r²SCAN+D3(BJ)-ATM predicts that ordered Sn$_{0.5}$Si$_{0.5}$O$_2$ (space group Pnc2) has a calculated direct band gap of 3.462 eV.
DD-RSH-CAM gives BAlAs$_2$ (space group Pmm2) (+3% (001) biaxial strain) a calculated direct band gap of 0.841 eV.
DD-PBE0 gives SrB2SiO6 (space group R-3) (on the lattice of CaB2SiO6) a calculated direct band gap of 9.488 eV.
DSH gives GaAsSSe$_3$ (space group P1) (lattice fixed to that of GaPSSe$_3$) a calculated direct band gap of 2.579 eV.
HSE06+D3 predicts that WSSe (space group P$\bar{6}$m2) has a calculated direct band gap of 1.346 eV. In experiments on WSSe (alloy, P63/mmc), the optical gap is 1.77 eV (1 layer, micro-photoluminescence peak).
HSE06 gives BaTlO6I (space group P312) a calculated direct band gap of 3.401 eV, a Hill shear modulus of 30.95 GPa, a polycrystalline Young's modulus (Hill) of 82.19 GPa, a single-crystal elastic constant C11 of 162.3 GPa, a single-crystal elastic constant C12 of 96.64 GPa and a single-crystal elastic constant C13 of 44.20 GPa.
WC predicts that Zn$_3$HgCd$_2$S$_6$ (space group P3m1) (-1% (10$\bar{1}$0) biaxial strain) has a calculated direct band gap of 0.751 eV.
GW (G0W0@r²SCAN) predicts that Ga$_2$SrP$_2$ (space group P6$_3$/mmc) (lattice fixed to that of SrAl$_2$P$_2$) has a calculated direct band gap of 1.298 eV.
mBJ predicts that ZrSi2O6 (space group P-31m) (on the lattice of ZrGe2O6) has a calculated direct band gap of 4.368 eV.
PBEsol predicts that GaAl2P2As (space group P3m1) (at 0.5 GPa) has a calculated direct band gap of 1.541 eV.
HSE06 predicts that TaRb$_2$FrO$_4$ (space group I$\bar{4}$2m) (+2% (001) biaxial strain) has a calculated direct band gap of 4.768 eV.
HSE06 gives ordered Si$_{0.5}$Ge$_{0.5}$ (space group Pmm2) a calculated direct band gap of 1.212 eV.
HSE06 gives TaLuO$_4$ (space group I4$_1$/a) (lattice fixed to that of LuVO$_4$) a calculated direct band gap of 6.274 eV.
DD-r²SCANH predicts that ordered Ga$_{0.75}$Al$_{0.25}$P$_{0.25}$As$_{0.75}$ (space group Pmm2) has a calculated direct band gap of 1.979 eV.
HSE06 gives SnCl$_2$ (space group C2/m) (under biaxial strain of +2.4% in the (100) plane, other dimensions fixed) a calculated direct band gap of 3.361 eV. When unstrained SnCl2 (Pnma) is measured, the band gap is 3.9 eV (300 K, diffuse reflectance).
B3PW91 predicts that HfRhBi (space group F-43m) has a calculated direct band gap of 1.127 eV.
PBE0-1/3 predicts that ordered HgSe$_{0.2}$Te$_{0.8}$ (space group I$\bar{4}$) has a calculated direct band gap of 0.804 eV.
QSGW predicts that SnZnF$_6$ (space group P312) has a calculated direct band gap of 10.22 eV.
r2SCAN predicts that Mg2Cd3Se3Te2 (space group R3m) (-1.2% uniaxial strain along [0001]) has a calculated direct band gap of 0.903 eV.
OFR2 predicts that Cs3RbAu2AsP (space group Pm) (on the lattice of Cs3KAu2AsP) has a calculated direct band gap of 0.954 eV.
B3LYP gives chalcopyrite InCuS$_2$ (-1% (100) biaxial strain) a calculated direct band gap of 1.434 eV, an E$_{strained}$ − E$_{unstrained}$ of 1.037 meV atom⁻¹ and an average in-plane stress (tensile positive) of -0.742 GPa. When unstrained InCuS2 (I-42d) is measured, the band gap is 1.5 eV (optical absorption and thermoreflectance).
GW (G0W0@r²SCAN) predicts that stannite Cu2CdGeSe4 (space group I-42m) (-3.6% biaxial strain in the (001) plane) has a calculated direct band gap of 0.368 eV. Measurements on unstrained Cu2CdGeSe4 (α, stannite type, I-42m) find a band gap of 1.29 eV.
LDA gives CdTlFI$_2$ (space group P2$_1$/m) (lattice fixed to that of TlCdFBr$_2$) a calculated direct band gap of 2.199 eV.
TPSSh predicts that h-MgO (space group P6$_3$/mmc) has a calculated direct band gap of 4.337 eV. Experimentally, MgO (rock-salt, Fm-3m) has a band gap of 8.0 eV (approximate value).